Calculated properties

Crystal  Space group  Case  experiment  Method  Remark  Result
Y2ZnSi  No. 38  -  -  PET-MAD-S 1.6 (machine-learned potential)  -  lowest optical phonon at the zone centre (negative if imaginary) 117.5 cm⁻¹
SrCaTe2  P4/mmm  -  -  r2SCAN  -  volume 35 Å³ per atom
diamond (carbon)  -  -  static permittivity = 5.5 (diamond, undoped)  r2SCAN+D3(BJ)-ATM  -  static dielectric constant 6
Zr5Nb3  P4/mmm  -  -  PBEsol  -  volume 20 Å³ per atom
BI3  P63/m  at 2 GPa  BI3 (P63/m) at ambient pressure: volume = 38.96 Å³/atom (diffraction)  vdW-DF-C09  -  volume 32 Å³ per atom
RbO2Cl  Cmcm  +3.6% shear strain between [001] and [100]  -  HSE06  -  computed smallest direct gap 4.806 eV
Ag2CdPbTe4  No. 121  -  -  optB88-vdW  doubtful: it includes the strain energy of another functional's geometry  formation energy -0.1 eV per atom
CaAu3Si  No. 107  -  -  PBEsol  -  bulk modulus 100 GPa